Simulation summary

half-Heusler CuMgSb by HISS => volume per atom 19.8 Å³ per atom; vs lab value: volume 19.55 Å³/atom (diffraction)